When In5Ga3P6Sb2 (Fmm2, no. 42) is calculated with GAM, the theoretical maximum gap around the Fermi energy is 0.746 eV and the theoretical electronic gap between occupied and empty levels is 0.746 eV.
We ran HSE06 hybrid DFT on a neutral Fr monovacancy (VFr) in FrAsH (C2/m, no. 12) (36-atom cell) and found that its theoretical maximum gap around the Fermi energy is 1.001 eV and its theoretical electronic gap between occupied and empty levels is 0.000 eV.
When a neutral Te-on-Se antisite (site 2 of 5) in a sheet of In5GaTeSe5 (36-atom cell) is calculated with BEEF-vdW, the theoretical maximum gap around the Fermi energy is 1.446 eV and the theoretical electronic gap between occupied and empty levels is 1.446 eV.
We ran r2SCAN+D3(BJ) on a neutral Sr monovacancy (VSr) in Sr2OsH6 (Fm-3m, no. 225) (72-atom cell) and found that its theoretical maximum gap around the Fermi energy is 2.523 eV and its theoretical electronic gap between occupied and empty levels is 0.000 eV.
We ran HSE06 hybrid DFT on Pb substituting for Ga in InGaZnO4 (Cmcm) (1 in 4) (remark: doubtful) and found that its theoretical maximum gap around the Fermi energy is 1.440 eV. As measured, undoped InGaZnO4 (R-3m) has a band gap of 3.27 eV (powder, optical gap).
We ran DFT-LDA on Te substituting for Ag in AgC2N3 (Pnma) (1 in 8) and found that its theoretical maximum gap around the Fermi energy is 2.408 eV and its theoretical electronic gap between occupied and empty levels is 0.000 eV.
We ran HSE06+SOC on W substituting for Al in zinc-blende AlP (F-43m) (1 in 27) (remark: doubtful) and found that its theoretical maximum gap around the Fermi energy is 0.930 eV, its theoretical electronic gap between occupied and empty levels is 0.930 eV, its net spin magnetic moment per cell is 1.035 μB and its largest local spin magnetic moment μ_spin is 0.698 μB. Experiment gives undoped AlP (zincblende, F-43m) a band gap of 2.52 eV (300 K, indirect).
We ran HSE06 hybrid DFT on a neutral As vacancy in Rb2NaAsF6 (Fm-3m) (40-atom cell) and found that its theoretical maximum gap around the Fermi energy is 2.805 eV, its theoretical electronic gap between occupied and empty levels is 1.811 eV, its net spin magnetic moment per cell is 1 μB and its largest local spin magnetic moment μ_spin is 0.289 μB.
When Ga4P3As (P2221) is calculated with DFT-LDA, the theoretical maximum gap around the Fermi energy is 1.297 eV and the theoretical electronic gap between occupied and empty levels is 1.297 eV. As measured, GaP0.75As0.25 (alloy, F-43m) has a band gap of 2.12 eV (300 K, indirect, single-crystal epitaxial film, optical measurement).
When Ge-site Ga (GaGe) in Ca2GeS4 (Ama2, no. 40) (1 in 4) is calculated with GGA-PBEsol, the theoretical maximum gap around the Fermi energy is 2.423 eV and the theoretical electronic gap between occupied and empty levels is 0.000 eV.
When Te substituting for Cl (6-fold site) in CsLiCl2 (P4/nmm) (1 in 16) is calculated with HSE06 hybrid DFT, the theoretical maximum gap around the Fermi energy is 3.763 eV, the theoretical electronic gap between occupied and empty levels is 0.551 eV, the net spin magnetic moment per cell is 1 μB and the largest local spin magnetic moment μ_spin is 0.584 μB.
We ran HSE06 hybrid DFT on Cd6HgS5Se2 (R3m, no. 160) and found that its theoretical maximum gap around the Fermi energy is 0.997 eV and its theoretical electronic gap between occupied and empty levels is 0.997 eV.
We ran PBEsol+D3(BJ) on Sb-site Ge (GeSb) in Al6P5Sb (C2, no. 5) (1 in 4) and found that its theoretical maximum gap around the Fermi energy is 0.728 eV and its theoretical electronic gap between occupied and empty levels is 0.000 eV.
We ran GGA-PBEsol on S-site N (NS) (next to 2 Mo and 1 W) in a sheet of WMoS2Se2 (1 in 12) and found that its theoretical maximum gap around the Fermi energy is 1.179 eV and its theoretical electronic gap between occupied and empty levels is 0.146 eV.
We ran PBEsol+D3(BJ) on InGa7N8 (Pm) and found that its theoretical maximum gap around the Fermi energy is 1.367 eV and its theoretical electronic gap between occupied and empty levels is 1.367 eV.
We ran r2SCANh on Mn substituting for Zn in Cu2ZnGeTe4 (I-4) (1 in 4) and found that its theoretical maximum gap around the Fermi energy is 0.568 eV, its theoretical electronic gap between occupied and empty levels is 0.568 eV, its net spin magnetic moment per cell is 5 μB and its largest local spin magnetic moment μ_spin is 4.523 μB.
When a neutral H monovacancy (VH) (next to 1 O) in K2H6CoP2O8 (C2/m, no. 12) (38-atom cell) is calculated with HSE06 hybrid DFT (remark: doubtful), the theoretical maximum gap around the Fermi energy is 2.267 eV.
We ran HSE06 hybrid DFT on CuBO2 (I-42d, no. 122) and found that its theoretical maximum gap around the Fermi energy is 2.902 eV and its theoretical electronic gap between occupied and empty levels is 2.902 eV.
When O-site S (SO) (site 3 of 4) in Cu4In3GaO8 (P2/m, no. 10) (1 in 16) is calculated with DD-RSH-CAM, the theoretical maximum gap around the Fermi energy is 2.575 eV and the theoretical electronic gap between occupied and empty levels is 2.575 eV.
We ran DD-r2SCANH on neutral interstitial O (O_{i}) in CaPbSn2O6 (Amm2, no. 38) (30-atom cell) and found that its theoretical maximum gap around the Fermi energy is 3.268 eV and its theoretical electronic gap between occupied and empty levels is 3.268 eV.
We ran DD-r2SCANH on hexagonal perovskite Ba5Nb4O15 and found that its theoretical maximum gap around the Fermi energy is 4.918 eV and its theoretical electronic gap between occupied and empty levels is 4.918 eV. As measured, it has a band gap of 3.8 eV.
When S-site P (PS) (3-fold site) in Sb2S2Se (C2/m, no. 12) (1 in 12) is calculated with HSE06+D3(BJ), the theoretical maximum gap around the Fermi energy is 1.226 eV and the theoretical electronic gap between occupied and empty levels is 0.000 eV. Experimentally, Sb2S2Se (alloy, Pnma) has a band gap of 1.42 eV (film, optical transmission).
We ran GW (G0W0 from r2SCAN) on Ca-site Zn (ZnCa) in titanite-type CaGe2O5 (C2/c, no. 15) (1 in 4) and found that its theoretical maximum gap around the Fermi energy is 4.890 eV and its theoretical electronic gap between occupied and empty levels is 4.890 eV.
When Ag2TeS3 (Cc, no. 9) is calculated with HISS, the theoretical maximum gap around the Fermi energy is 2.736 eV and the theoretical electronic gap between occupied and empty levels is 2.736 eV.